Calculated properties

1. WMoS3Se in Pmn21, sheet, 2 layers: r2SCAN+rVV10 (remark: doubtful) electron affinity 4.52 eV
2. MgScPtCu in F$\bar{4}$3m, neutral Pt vacancy defect (Vac$_{Pt}$), 32-atom cell: r2SCAN meta-GGA avg. 1NN radial relaxation around the defect (+ outward, − inward) -0.016 angstrom, maximum host-atom displacement Δr$_{max}$ 0.055 angstrom
3. Hf$_{2}$PdGe$_{2}$(100) in P4/mbm, 6.5 Å film: DFT-LDA electronic density of states near the Fermi level (within about 0.2 eV) 0.494 states/eV per atom
4. Zr$_{4}$PtGa in P4/mcc: r2SCAN meta-GGA formation energy from the elements -0.67 eV per atom
5. V$_{2}$CGe in R3m: r2SCAN meta-GGA electronic density of states near the Fermi level (within about 0.4 eV) 0.631 states/eV per atom
6. Ca2MnBr6 in C2/m, sheet, 2 layers: optPBE-vdW ionization potential 6.44 eV
7. HfTi$_{3}$C$_{2}$N$_{2}$ in R3m: r2SCAN meta-GGA computed electronic band gap 0.00 eV
8. Co$_{2}$PdSi$_{2}$(100) in P4/mbm, 6.6 Å film: DFT (PBEsol) magnetization M 0.14 μB/atom
9. columbite titania, Ba replacing Ti (Ba$_{Ti}$), 1 in 16: r2SCAN meta-GGA computed maximum gap around the Fermi energy 2.364 eV, computed HOMO-LUMO energy gap ΔE$_{HL}$ 2.364 eV [experiment: TiO2 (Pbcn): band gap = 3.18 eV (powder, nanostructure, valence-loss EELS and UV-VIS diffuse reflectance)]
10. BaZn$_{2}$Si$_{2}$(100) in I4/mmm, 8.9 Å film: BEEF-vdW electronic density of states near the Fermi level (within about 0.2 eV) 0.295 states/eV per atom
11. Ti$_{3}$C$_{2}$O in C2/m, neutral Ti vacancy defect (Vac$_{Ti}$) (site 2 of 2), 36-atom cell: rev-vdW-DF2 electronic density of states near the Fermi level (within about 0.4 eV) 0.301 states/eV per atom
12. NaLiBe$_{2}$As$_{2}$(11$\bar{2}$0) in P$\bar{3}$m1, 7.6 Å film: sX-LDA ionization potential 4.94 eV
13. V$_{8}$Mo(101) in I4/mmm, 5.6 Å film: r2SCAN+SOC electronic density of states near the Fermi level (within about 0.2 eV) 1.319 states/eV per atom
14. WMoGe$_{2}$Si$_{2}$(110) in P4/mmm, 6.9 Å film: PBEsol+DMFT maximum PM-phase persistent d-shell moment 0.242 μ_B, largest instantaneous d-shell magnetic moment 1.785 μ_B, mass enhancement factor 1.083
15. La$_{2}$Pd$_{4}$GeAs$_{3}$ in C222, Si replacing As (Si$_{As}$) (5-fold site), 1 in 9: SG4 electronic density of states near the Fermi level (within about 0.4 eV) 0.447 states/eV per atom
16. ZnBi$_{2}$MnO$_{6}$ in R3, neutral H interstitial (H$_{i}$), 30-atom cell: GAM cell spin magnetic moment 10 μ_B, maximum local spin moment 3.708 μ_B
17. Pt$_{6}$Al$_{8}$Si in R$\bar{3}$: DFT (PBEsol) electronic density of states near the Fermi level (within about 0.4 eV) 0.184 states/eV per atom, G$_{H}$ 83.37 GPa, Young's modulus (Voigt–Reuss–Hill average) 214.9 GPa, stiffness matrix element C11 270.1 GPa, stiffness matrix element C12 123.8 GPa, stiffness matrix element C13 108.8 GPa
18. rock-salt tin(II) telluride in Fm$\bar{3}$m, Co replacing Sn (Co$_{Sn}$), 1 in 16: r2SCAN meta-GGA energy of substitution 1.26 eV
19. Ba$_{2}$Sr$_{4}$Te$_{5}$S in P$\bar{1}$: HSE12s (remark: doubtful) electron effective mass 0.37 m0
20. V3Mo2 in R-3m: r2SCAN+SOC electronic density of states near the Fermi level (within about 0.4 eV) 0.920 states/eV per atom
21. Ga$_{4}$Se$_{3}$S in Pmc2$_{1}$, neutral Ga vacancy defect (Vac$_{Ga}$) (site 2 of 4), 32-atom cell, from the pure elements: r2SCAN+D3(BJ) ΔE$_{f}$ 2.62 eV
22. ScTiP(001) in P4/nmm, 14.1 Å film: PET-OMAD-S (machine-learned potential) surface energy 1.07 J/m²
23. Ca$_{3}$Ni$_{2}$Ga$_{3}$(010) in C2/m, 10.2 Å film: DFT-LDA (remark: doubtful) electronic density of states near the Fermi level (within about 0.2 eV) 0.529 states/eV per atom
24. KPbP in P6$_{3}$mc: HSE06 hybrid DFT computed minimum direct band gap 0.992 eV
25. Zr$_{2}$S$_{3}$(010) in C2/m, 21.4 Å film: DFT-LDA computed electronic band gap 0.00 eV
26. MgZn2Se2Te in Imm2, (100) surface, 8.3 Å film: HSE06 hybrid DFT electron affinity 3.25 eV
27. Mo$_{2}$GaC MAX phase in P6$_{3}$/mmc, S replacing C (S$_{C}$), 1 in 8: r2SCAN meta-GGA electronic density of states near the Fermi level (within about 0.4 eV) 0.530 states/eV per atom
28. Mg$_{2}$La$_{3}$Ga$_{9}$ in C2/m, neutral Ga vacancy defect (Vac$_{Ga}$) (12-fold site), 28-atom cell: r2SCAN meta-GGA electronic density of states near the Fermi level (within about 0.4 eV) 0.387 states/eV per atom
29. La2InGe in Amm2: SOGGA electronic density of states near the Fermi level (within about 0.2 eV) 1.030 states/eV per atom, average v$_{F}$ 2.253 10⁵ m/s
30. LaTiIr$_{2}$Ga in I$\bar{4}$m2: r2SCAN meta-GGA formation energy from the elements -0.89 eV per atom
31. SrMg$_{2}$Sn$_{4}$ in P$\bar{1}$: r2SCAN+SOC electronic density of states near the Fermi level (within about 0.4 eV) 0.359 states/eV per atom
32. Ti2Ir2In in P4/mbm, neutral Ti-on-In antisite, 30-atom cell: r2SCAN meta-GGA avg. 1NN radial relaxation around the defect (+ outward, − inward) 0.010 angstrom, maximum host-atom displacement Δr$_{max}$ 0.154 angstrom